First-principles data

Q: What does LDA give for Sn2S3Se (space group P3m1) (remark: doubtful: it includes the strain energy of another functional's geometry)?
A: The E_form is -0.21 eV atom⁻¹.

Q: What does PBE+U give for NaCuCoO2 (space group Pnma)?
A: The a is 6.163 Å, the unit cell dimension b is 3.065 Å and the cell parameter along the c axis is 13.48 Å.

Task: estimate the SevenNet-0+D3(BJ) (machine-learned potential) result for GaYN2 (space group P3m1) (remark: doubtful: it relaxed to a cell whose proportions differ from the given one's by over 8%).
Answer: atomic volume 15.1 Å³ per atom

Task: estimate the SevenNet-0 (machine-learned potential) result for Hf2GeO6 (space group I4/mmm).
Answer: minimum optical phonon frequency ω_min at the Γ point (imaginary modes negative) -196.9 cm^-1

Task: estimate the LDA result for RuFeTe4 (space group P2/m) (uniaxial ε_[010] = +2%, ε⊥ = 0).
Answer: average nearest-neighbor distance 2.538 Å, d_min(Fe–first shell) 2.505 Å and longest Fe bond length in the first coordination shell 2.558 Å

Task: estimate the LDA result for Mn6AgZnN2 (space group P4/mmm) (+3% uniaxial strain along [110]).
Answer: density of states N(E) averaged over approximately EF ± 0.2 eV 1.012 states/eV per atom, spin polarisation near the Fermi level -14.49 %, maximum site-projected spin moment 2.603 μB, strain energy 8.491 meV per atom and uniaxial tensile stress (negative in compression) 8.558 GPa

Q: What does PBE give for RuB4 (space group Pnnm)?
A: The density of states N(E) averaged over approximately EF ± 0.2 eV is 0.242 states/eV per atom.

Q: What does PBE give for ordered Mg0.5Zn0.5O (space group P3m1) (+2.4% [0001] uniaxial strain)?
A: The a is 3.277 Å, the cell parameter along the c axis is 5.333 Å, the D_calc is 4.074 g/cm3, the average nearest-neighbor distance is 2.001 Å, the d_min(Mg–first shell) is 1.987 Å and the longest Mg bond length in the first coordination shell is 2.015 Å.

Task: estimate the PBE0 result for ordered AlP0.5Sb0.5 (space group P-4m2).
Answer: computed smallest direct gap 1.898 eV

Q: What does PET-OMat-S (machine-learned potential) give for TiFeCoPt (space group P4mm)?
A: The single-crystal elastic constant C11 is 163.2 GPa, the single-crystal elastic constant C12 is 173.9 GPa, the single-crystal elastic constant C13 is 136.4 GPa, the single-crystal elastic constant C33 is 263.3 GPa and the single-crystal elastic constant C44 is 79.02 GPa.

Q: What does PBE give for tetragonal ZrOS (-1.5% (001) biaxial strain)?
A: The strain perpendicular to the (001) plane is 1.206 %.

Q: What does PET-OMat-S (machine-learned potential) give for ordered Si0.5Sn0.5 (space group P-6m2)?
A: The K0 is 53 GPa.

Q: What does LDA give for Hf2ZrTiO8 (space group Cmmm) (+2.4% biaxial strain parallel to (010), zero out-of-plane strain)?
A: The computed band gap is 2.33 eV.

Task: estimate the LDA+SOC result for MoZrTe4 (space group P-6m2).
Answer: density of states N(E) averaged over approximately EF ± 0.2 eV 0.371 states/eV per atom

Task: estimate the LAK result for double perovskite Ba2FeMoO6 (space group Fm-3m) (at 6 GPa).
Answer: net spin moment 0.40 Bohr magnetons per atom
In the lab, Ba2FeMoO6 (Fm-3m) at ambient pressure shows a saturation moment per atom of 0.36 μB (powder, SQUID magnetometry).

Task: estimate the PBEsol result for VCoSi (space group P-62m).
Answer: computed band gap 0.00 eV

Task: estimate the AM05 result for SiC (space group Pm).
Answer: E_form 0.53 eV atom⁻¹
In the lab, SiC (phase not stated) shows a formation enthalpy of -65.3 kJ/mol (298 K, marked uncertain).

Task: estimate the MEAM (force field) result for Fe3Co5 (space group Pmm2) (-1.6% biaxial strain in the (010) plane).
Answer: strain energy 6.690 meV per atom and average of the two in-plane principal stresses (tension taken as positive) -6.132 GPa

Q: What does PBEsol give for EuGeN2 (space group P3m1) (-1.2% [1-100] uniaxial strain)?
A: The net spin moment is 1.68 Bohr magnetons per atom.

Q: What does PBE give for Na5CoSO2 (space group P4/mmm) (-1.5% biaxial strain in the (001) plane) (remark: without LO-TO splitting)?
A: The top zone-centre optical mode is 724 cm^-1.

Q: What does PET-OMAD-S+D3(BJ) (machine-learned potential) give for Ge2SiN4 (space group Cc) (-2.4% biaxial strain in the (001) plane)?
A: The atomic volume is 10.2 Å³ per atom.

Q: What does PBE+U give for PVO4 (space group Cmmm) (+2.4% biaxial strain in the (001) plane)?
A: The net spin moment is 0.00 Bohr magnetons per atom.

Task: estimate the PBEsol result for Pr2CuO4 (space group I4/mmm) (-2% [100] uniaxial strain).
Answer: cell parameter along the c axis 11.75 Å, D_calc 7.638 g/cm3, average nearest-neighbor distance 2.141 Å, d_min(Pr–first shell) 2.295 Å, longest Pr bond length in the first coordination shell 2.608 Å and average strain perpendicular to the loading direction 0.723 %
When unstrained Pr2CuO4 (I4/mmm) is measured, a = 3.962, c = 12.214 Å (diffraction).

Task: estimate the PBE+D3(BJ) result for As2Se3 (space group C2/m) (+4.5% biaxial strain in the (100) plane).
Answer: longest Se bond length in the first coordination shell 3.090 Å and strain perpendicular to the (100) plane -2.469 %